First-principles data

As measured, Ca3SiO5 (Cm) has a volume of 13.36 Å³/atom (diffraction). With r2SCAN, we obtain for monoclinic alite (C3S) [Cm] an average volume per atom of 13.2 Å³ per atom.
Calculations on zirconium indium carbide (Zr5In4C4) [P-3m1] with r2SCAN yield an average volume per atom of 17.9 Å³ per atom.
With r2SCAN, we obtain for zirconium tantalum tin carbide (ZrTa2SnC2) [R-3m] a density of 10.78 g/cc, a decomposition energy (negative if stable) of 56 meV/atom, a cohesion energy of 7.34 eV per atom and a Fermi-level density of states of 0.44 per eV per atom.
With r2SCAN, we obtain for Co4GeP3(001) surface [P2_1/m] (remark: on (001), next to Co and P) a r²SCAN co-adsorption energy of adjacent H2 fragments of -0.50 eV.
With r2SCAN, we obtain for UZr2C3 [Immm] a rigidity modulus of 134 GPa and a modulus of elasticity in tension of 336 GPa.
Calculations on Ni3VW2O12 [P2/c] with r2SCAN (remark: the magnetic order is undecided) yield a highest magnetic moment on any atom of 1.76 μB, a volume magnetization μ0M of 0.06 T and an energy of the lowest non-ferromagnetic order relative to the ferromagnetic state of -20 meV per magnetic atom.
Calculations on KSc3Zr2S6 [R-3m] with r2SCAN, with faces that a learned potential relaxed and DFT didn't yield a formation energy of a 5 nm nanoparticle from MLIP-relaxed slabs (no DFT relaxation) of -1.754 eV per atom.
With HSE06, we obtain for Y8Al3AsO19 [P2_1] a calculated minimum direct band gap of 5.70 eV and a calculated band gap including spin-orbit coupling of 5.70 eV.